Calculated properties

[DFT-r2SCAN] BiSbSe2Te, nanosheet: computed band-gap energy = 0.77 eV
[DFT-HSE06] Te4TiGeO12 (space group P-1): computed band-gap energy = 4.55 eV
[HSE06@PBE] CaF2 (space group Pnma), (010) surface, 7.3 Å film: computed band-gap energy = 8.66 eV; vs lab value: bulk CaF2 (Fm-3m): band gap 12.0 eV (298 K)
[DFT-r2SCAN] trigonal scandium indium gallium nitride (ScInGaN3) (space group P3m1), (11-20) facet, thickness t = 7.9 Å: computed band-gap energy = 0.00 eV
[r2SCAN+D3(BJ)] tetragonal GaLi2PTe(110) (space group P4/mmm), thickness t = 7.6 Å: computed band-gap energy = 0.00 eV
[revPBE] trigonal indium aluminum antimonide (InAlSb2) (space group P3m1), (11-20) facet, thickness t = 6.7 Å: computed band-gap energy = 0.64 eV
[PBE+D3(BJ)] monoclinic indium aluminum gallium oxide (In2AlGaO6) (space group Cm): computed band-gap energy = 1.78 eV
[DFT-PBEsol] cadmoselite (cadmium(II) selenide), (10-10) facet, thickness t = 11.2 Å: computed band-gap energy = 1.13 eV; vs lab value: bulk CdSe (P63mc): band gap 1.7 eV (300 K)
[DFT-PBE] monoclinic titanium zirconium oxide (TiZrO4) (space group P2_1/c): computed band-gap energy = 2.18 eV; vs lab value: TiZrO4 (alloy, Pbcn): band gap 3.65 eV (diffuse reflectance at room temperature)
[WC] titanium disilicide (TiSi2), (001) surface slab, ~7 Å thick, outermost Si replaced by Sn: computed band-gap energy = 0.00 eV
[PBE0@PBE] tetragonal lead tin oxide (PbSnO2) (space group P4/nmm), nanosheet, 3 layers thick: computed band-gap energy = 2.24 eV
[HSE06@PBE] rhombohedral Al2SSe (space group R3m), nanosheet, 2 layers thick: computed band-gap energy = 2.43 eV
[DFT-HSE06] tetragonal scandium aluminum nitride (ScAlN2) (space group P4/mmm): computed band-gap energy = 1.83 eV
[DFT-HSE06] monoclinic Al3As3GaIn2P3(010) (space group Cm), thickness t = 18.2 Å: computed band-gap energy = 1.80 eV
[DFT-HSE06] rhombohedral indium gallium oxide (InGaO3) (space group R32): computed band-gap energy = 3.02 eV; vs lab value: InGaO3 (β-Ga2O3 type, C2/m): band gap 3.3 eV (approximate)
[PBE0@PBE] monoclinic Ge2HfO16Si2Sn3 (space group C2): computed band-gap energy = 4.58 eV
[DFT-PBE] orthorhombic intermetallic CoAl6(110) (space group Immm), thickness t = 11.3 Å: computed band-gap energy = 0.00 eV
[WC] TiPtSeS2Te, sheet: computed band-gap energy = 0.00 eV
[DFT-r2SCAN] monoclinic Cd3S2Te (space group C2/m): computed band-gap energy = 0.00 eV
[HSE06@PBE] h-MgO (space group P63/mmc), (11-20) surface, 5.2 Å film: computed band-gap energy = 4.55 eV; vs lab value: bulk MgO (Fm-3m): band gap 7.6 eV
[DFT-PBEsol] Cs2SiCl2F4 (space group I4/mmm): computed band-gap energy = 5.41 eV
[DFT-PBE] monoclinic tantalum molybdenum sulfide (Ta3MoS8) (space group Cm): computed band-gap energy = 0.00 eV
[WC] α-nickel sulphide(10-10), thickness t = 14.9 Å: computed band-gap energy = 0.00 eV; vs lab value: bulk NiS (hexagonal NiAs-type, low-temperature phase, P63/mmc): band gap 0.15 eV (single crystal, optical reflectivity)
[PBE0@PBE] rhombohedral diindium trisulfide (In2S3) (space group R-3c): computed band-gap energy = 2.13 eV; vs lab value: In2S3 (I41/amd): band gap 2.12 eV (powder, optical characterisation)
[DFT-PBEsol] TiO2-II (space group Pbcn), (001) surface, 4.9 Å film: computed band-gap energy = 2.54 eV; vs lab value: TiO2 (Pbcn): band gap 3.18 eV (powder, nanostructure, valence-loss EELS and UV-VIS diffuse reflectance)
[DFT-PBE] rhombohedral cadmium mercury sulfide (CdHgS2) (space group R3m), (11-20) facet, thickness t = 10.5 Å: computed band-gap energy = 0.97 eV
[DFT-PBEsol] tetragonal hafnium germanate (HfGeO4) (space group I4_1/a): computed band-gap energy = 3.87 eV
[HSE06@PBE] orthorhombic germanium(II) telluride (GeTe) (space group Ibam), nanosheet, 1L nanosheet: computed band-gap energy = 0.49 eV; vs lab value: bulk GeTe (amorphous): optical gap 0.5 eV (300 K, photon energy where absorption coefficient is 100 cm-1, optical absorption)
[DFT (LDA)] 3R-moly disulfide, nanosheet, 1L nanosheet: computed band-gap energy = 1.81 eV
[HSE06@PBE] cubic Cd4STe3 (space group P-43m): computed band-gap energy = 1.34 eV
[DFT-HSE06] trigonal gallium aluminum antimonide (GaAl2Sb3) (space group P3m1), (11-20) facet, thickness t = 4.3 Å: computed band-gap energy = 1.88 eV
[DFT-r2SCAN] monoclinic Ge3N8Si3 (space group Pm): computed band-gap energy = 3.81 eV